Computed values

Mg7Hg8NiO16 (space group C2/m)
functional: r2SCANh
remark: the magnetic order is undecided
largest atom-resolved magnetic moment: 1.70 μB
saturation magnetic polarisation Js: 0.06 T
lowest energy among non-FM spin configurations, referenced to FM: 0.0 meV per magnetic atom

(110) Pd2B surface (space group Pnnm)
functional: r2SCAN
Ead (intact H2O, r2SCAN): -0.58 eV

Ga4Al2O9 (space group P-3c1)
functional: HSE06
calculated electronic band gap: 5.63 eV

LaI3 (space group Cmcm)
functional: r2SCAN+rVV10
net magnetization: 0.00 μ_B/atom

BaTiO3 (space group Amm2)
functional: r2SCAN
mean atomic volume: 13.0 Å³/atom
observed: volume = 12.87 Å³/atom (diffraction)

BaHCl3 (space group P2_1/m)
functional: r2SCAN+U, at the ground state's structure
estimated energy of the trivalent cerium 5d state below the bottom of the conduction band: 2.47 eV

(20-1) KNaMg3O4 surface (space group Cm)
functional: r2SCAN
remark: may be polar
γ_surf: 0.83 J m⁻²

Cu9Si2O8(NO3) (space group P1)
functional: r2SCAN
formation energy: -0.99 eV per atom

ScTi4N6 (space group Cmcm), (130) surface
functional: the study of adsorption in BEEF-vdW (on RPBE's structures)
BEEF-vdW error estimate for E_ads(O): 0.33 eV

A15 Nb3Os (space group Pm-3n)
functional: r2SCAN
lowest antisite pair formation energy: 1.54 eV

Bi14WO24 (space group P1)
functional: r2SCAN with spin-orbit coupling
r²SCAN spin-splitting energy ΔE at the VBM: 51 meV
spin splitting at the bottom of the conduction band with the r2SCAN meta-GGA: 18 meV
CBM k-linear spin-splitting strength (r2SCAN+SOC): 0.20 eV Å
Rashba character of the spin texture around the conduction band minimum in r²SCAN: 29 %
proportion of conduction band edge spin polarization along one axis, r2SCAN meta-GGA: 71 %

Ba2HfTiO6 (space group Fm-3m), non-spin-polarized
functional: r2SCANh
calculated electronic band gap: 3.77 eV
observed: BaHf0.5Ti0.5O3 (alloy, amorphous): optical gap = 4.6 eV (film, spectroscopic ellipsometry)

Y15WO18(O2)7 (space group Cm)
functional: r2SCAN
formation energy: -3.13 eV per atom

Li6ZnO4 (space group P42/nmc)
functional: r2SCAN+rVV10
formation energy: -1.96 eV per atom

(110) YOs2SiC surface (space group Cmcm)
functional: r2SCAN+rVV10
γ_surf: 2.41 J m⁻²

LiTmSiO4 (space group Pnma)
functional: r2SCAN
modulus of elasticity in shear: 55 GPa
modulus of elasticity in tension: 140 GPa

Bi2ZnO6 (space group P42/mnm)
functional: r2SCAN
formation energy: -1.05 eV per atom

low-cristobalite GaPO4
functional: HSE06
formation energy: -2.25 eV per atom
observed: GaPO4 (trigonal, P3121): formation enthalpy = -2.441 eV/atom

Ca3Fe2Si4O14 (space group P2_1/c)
functional: r2SCAN+U
net magnetization: 0.00 μ_B/atom

HfIrZn (space group Pnma), elements: metals
functional: r2SCAN
lowest antisite pair formation energy: 1.40 eV

Zn2SnSiAs4 (space group I-4)
functional: evGW0 from r2SCAN
lowest direct quasiparticle bandgap at the evGW₀ level: 1.49 eV

ilmenite LiNbO3, gap: HSE06, wavelength: 589, thickness: 500
functional: r2SCAN with independent particles and HSE06's gap, where absorption reaches 1 per μm
E(α = 1 μm⁻¹): 5.53 eV

LuBiTe3 (space group R3m)
functional: HSE06
calculated lowest direct bandgap: 1.42 eV
calculated electronic band gap Eg with SOC included: 0.09 eV

FeCo6 (space group C2/m)
functional: r2SCAN
crystallographic density Dx: 8.78 g/cm^3
cohesive energy: 4.75 eV per atom
Fermi-level density of states: 0.85 per eV per atom

HgZn15Si8O32 (space group P1)
functional: r2SCANh
calculated electronic band gap Eg with SOC included: 3.92 eV
crystallographic density Dx: 4.54 g/cm^3
energy relative to competing phases: 25 meV atom⁻¹

Hf2Rh5In (space group Pbam)
functional: r2SCAN
formation energy: -0.86 eV per atom

Nb4Ru (space group C2/m), (40-1) surface
functional: r2SCAN
Ead (intact H2O, r2SCAN): -0.76 eV

(111) antiperovskite Mn3ZnN surface (space group Pm-3m)
functional: r2SCAN
vacuum work function: 4.61 eV

LaNi4Bi12 (space group Im-3)
functional: r2SCAN+rVV10
bulk elastic modulus: 72 GPa

Hf7Zr8WO32 (space group I-42m)
functional: r2SCAN
modulus of elasticity in shear: 67 GPa
modulus of elasticity in tension: 181 GPa

Bi2Se (space group P-3m1)
functional: r2SCAN+rVV10
formation energy: -0.18 eV per atom

(10-14) Sc2GeTe surface (space group R-3m)
functional: the study of adsorption in HSE06 (starting from r2SCAN's structures)
E_ads(O) from HSE06: -0.735 eV